Calculated properties

| Compound | Symmetry | Case | Functional | Result | experiment |
|---|---|---|---|---|---|
| Cu | - | - | r2SCAN | bulk modulus 164 GPa | bulk modulus 133 GPa (fcc) |
| ScIn3 | I4/mmm | - | r2SCAN+rVV10 | density 7.16 g/cm³; energy above competing phases 35 meV/atom; cohesive energy 3.42 eV/atom; states at Fermi level 0.52 per eV per atom | - |
| β-V$_{2}$O$_{5}$ | - | - | r2SCAN+rVV10 | volume 11 Å³ per atom | V2O5 (Pmmn): volume 12.65 Å³/atom (diffraction) |
| (110) Li1 Sc2 Tc1 surface | Fm$\bar{3}$m | - | r2SCAN | surface energy 1.4 J/m² | - |
| Ca15 Ni1 S16 | I4/mmm | NSP calculation | r2SCAN | formation energy -2.3 eV per atom | - |
| hexagonal ReB2 | P63/mmc | (20-21) surface | r2SCAN+rVV10 | surface energy 4.1 J/m² | - |
| Au1 Ba2 I1 O2 | R$\bar{3}$m | - | r2SCAN+rVV10 | bulk modulus 45 GPa; shear modulus 14 GPa; Young's modulus 38 GPa | - |
| (001) Ca1 Co2 Si2 surface | I4/mmm | alternative termination, non-spin-polarized | r2SCAN+rVV10 | work function 2.1 eV | - |
| (10$\bar{1}$4) Au1 Br1 O2 Sr2 surface | R$\bar{3}$m | - | r2SCAN+rVV10 | surface energy 0.6 J/m² | - |
| Ca15CrS16 | I4/mmm | species: O2 | r2SCAN | energy given off on taking up O2 5.72 eV per molecule; mass that the first step takes up as O2 2.2 % | - |
| (100) Ni surface | - | - | r2SCAN+rVV10 | work function 5.1 eV | work function 4.95 eV ((100) face) |
| (10$\bar{1}$4) Br1 Cu1 O2 Sr2 surface | R$\bar{3}$m | - | r2SCAN+rVV10 | ionization potential 3.9 eV | - |